Benchmark for C6H12O14P2Zn (P-1)

Volume
- calculated, r2SCAN+rVV10: 8.99 Å³/atom
- measured: 9.52 Å³/atom (diffraction)